DFT results

Crystal, Symmetry, lab value, Theory, Volume [Å³/atom]
double perovskite LiLa2IrO6, -, volume = 12.29 Å³/atom (diffraction), DFT-r2SCAN, 12.3
BiInSe3, P2_1/m, -, r²SCAN+rVV10, 27.9
Li2MgHfS4, C2/m, -, r²SCAN+rVV10, 17.5
AlSiCN, Pmn21, -, DFT-r2SCAN, 10.4
SrYScTe4, Pnma, -, DFT-r2SCAN, 32.9
Ba4AlSi3, Pmm2, -, DFT-r2SCAN, 33.2
Cs2SiH6, Fm-3m, -, DFT-HSE06, 17.2
LiGaGe, P6_3mc, volume = 17.07 Å³/atom (diffraction), DFT-r2SCAN, 17.1
chalcopyrite CdSiAs2, -, -, DFT-r2SCAN, 23.9
TiSn4O10, P-1, -, r²SCAN+rVV10, 11.7
Sm2(CN2)3, C2/m, -, DFT-r2SCAN, 13.6
ordered Sc2Te0.5S2.5, C2/m, -, DFT-r2SCAN, 23.5
Ti2V3C5, C2/m, -, DFT-r2SCAN, 9.4
ZrBe2, P6/mmm, -, DFT-r2SCAN, 13.7
orthorhombic LuMnO3, -, LuMnO3 (P63cm): volume = 11.98 Å³/atom (diffraction), r²SCAN+U, 11.0
BaLaAlO4, P2_12_12_1, -, DFT-r2SCAN, 14.9